DFT results

Within HSE12s, Co7Ni5 (No. 25) is found to have a magnetic moment per atom of 1.58 μB per atom. Within PBE0, Cd4S2SeTe (No. 156) (-1% uniaxial strain along [0001]) is found to have a calculated E_g^dir of 1.387 eV. Cu2OCl2 (Fddd) was studied in DFT-PBEsol, where its density of states within about 0.2 eV of the Fermi energy equals 0.774 states/eV per atom. Ir2NiSn (No. 123) was studied in DFT (r2SCAN) (remark: without LO-TO splitting), where its maximum zone-center phonon frequency (no LO-TO splitting) equals 221 cm^-1. YMn2P2 (I4/mmm) was studied in MACE-MPA-0 (machine-learned potential), where its Hill-averaged shear modulus G_H equals 78.18 GPa, its polycrystalline Young's modulus (Hill) equals 197.9 GPa, its C11 equals 256.8 GPa, its C12 equals 101.0 GPa, its C13 equals 97.95 GPa and its C33 equals 180.4 GPa. In2Zn5 (No. 166) was studied in DFT-PBEsol, where its theoretical density equals 7.194 g cm⁻³, its average nearest-neighbor distance ⟨d_NN⟩ equals 2.626 Å, its length of lattice vector a equals 4.185 Å, its lattice parameter c equals 25.41 Å and its average distance from the Zn site to its first coordination shell equals 2.728 Å. 1T-hafnium diselenide (No. 164) (+2.25% shear strain between [11-20] and [1-100]) was studied in GW (G₀W₀@HSE06), where its calculated E_g^dir equals 2.435 eV. In the lab, unstrained HfSe2 (1T, P-3m1) shows a smallest direct gap of 2.02 eV (reflectivity). Within LDA (VWN), PuSbTe (No. 129) is found to have a magnetic moment per atom of 1.63 μB per atom. Within hybrid DFT (HSE06), KAu2P (No. 122) (+1.5% biaxial strain in the (001) plane, other dimensions held) (remark: doubtful) is found to have an effective mass of electrons of 0.22 m_0. C6H7NTe3 (No. 11) was studied in DFT (r2SCAN), where its calculated E_g^dir equals 0.422 eV. Within PET-OMat-S (machine-learned potential), Cr2Os (Fd-3m) is found to have a bulk elastic modulus of 280 GPa. TlPbGeO3F (No. 187) (at 10 GPa) was studied in DFT (r2SCAN), where its average volume per atom equals 17.1 Å^3/atom. Pd2PtNi9 (No. 123) was studied in DFT-PBEsol, where its density of states within about 0.4 eV of the Fermi energy equals 1.502 states/eV per atom, its spin polarization P close to the Fermi level equals -58.55 % and its largest local spin magnetic moment μ_spin equals 0.711 μ_B. V4SeS3Te4 (Cm) was studied in rev-vdW-DF2, where its formation energy per atom equals -0.64 eV atom⁻¹. ReSTe (F-43m) (+3% biaxial strain in the (111) plane, other dimensions held) was studied in hybrid DFT (HSE06), where its calculated E_g^dir equals 0.882 eV. Cu3AsS4 (No. 121) (at 4.5 GPa) was studied in DFT (r2SCAN), where its median optical excitation energy equals 2.454 eV. Within PET-OMat-S (machine-learned potential), In3GaAs2Sb2 (No. 25) (remark: without LO-TO splitting) is found to have a maximum zone-center phonon frequency (no LO-TO splitting) of 210 cm^-1. Ta2W3C2N3 (No. 38) (-3% biaxial strain in the (010) plane) was studied in DFT-PBEsol, where its density of states within about 0.2 eV of the Fermi energy equals 0.186 states/eV per atom, its E(ε) − E(0) equals 56.25 meV per atom and its mean in-plane stress σ_∥ (positive = tensile) equals -29.50 GPa. PdGe2 (No. 64) was studied in hybrid DFT (HSE06), where its calculated band-gap energy equals 0.00 eV. La4PdPt3Si4 (P1) (Cm order) was studied in DFT-PBEsol, where its average volume per atom equals 21.6 Å^3/atom. UCoAl4 (No. 189) (+3% uniaxial strain along [0001], other dimensions held) was studied in DFT-PBEsol, where its calculated band-gap energy equals 0.00 eV. CaIn2Te4 (No. 97) was studied in DFT (LDA), where its effective mass of electrons equals 0.21 m_0. BaCdIn (No. 12) was studied in DFT (r2SCAN), where its formation energy per atom equals -0.52 eV atom⁻¹. ScSeO (P-1) was studied in DFT-PBEsol (remark: doubtful), where its isotropic aggregate V_P equals 4.208 km s⁻¹. Within DFT (r2SCAN), V7Cu (Im-3m) is found to have a VRH Poisson's ratio of 0.397, an isotropic aggregate V_P of 6.069 km s⁻¹, a transverse acoustic velocity v_T in polycrystalline form of 2.507 km s⁻¹ and a θ_D from elastic constants of 359.5 K. C6H17SbN2O5 (P-1) (on the lattice of C6H17AsN2O5) was studied in DFT (r2SCAN), where its calculated E_g^dir equals 3.131 eV. Within DFT (r2SCAN), Sr3TiAl2O9 (No. 164) (+2% uniaxial strain along [0001]) is found to have a ⟨ε_⊥⟩ of -0.463 %. ScZn2Ga (Cmcm) was studied in WC, where its density of states within about 0.2 eV of the Fermi energy equals 0.340 states/eV per atom. Ti3Rh6In2Sn (No. 71) was studied in MACE-MPA-0 (machine-learned potential), where its lowest zone-center optical phonon frequency (negative if imaginary) equals 70.46 cm^-1. SrCaMg2Zn2Ge4 (No. 21) was studied in DFT-PBEsol (remark: doubtful), where its density of states within about 0.2 eV of the Fermi energy equals 0.352 states/eV per atom. CoPt3Pd4 (C2/m) (on the lattice of CoPt3Ni4) was studied in DFT (r2SCAN), where its calculated band-gap energy equals 0.00 eV. Nb2MoRu (No. 123) (on the lattice of Nb2MoCo) was studied in SCAN+rVV10 (remark: doubtful), where its Fermi velocity averaged over the Fermi surface equals 3.886 10⁵ m/s.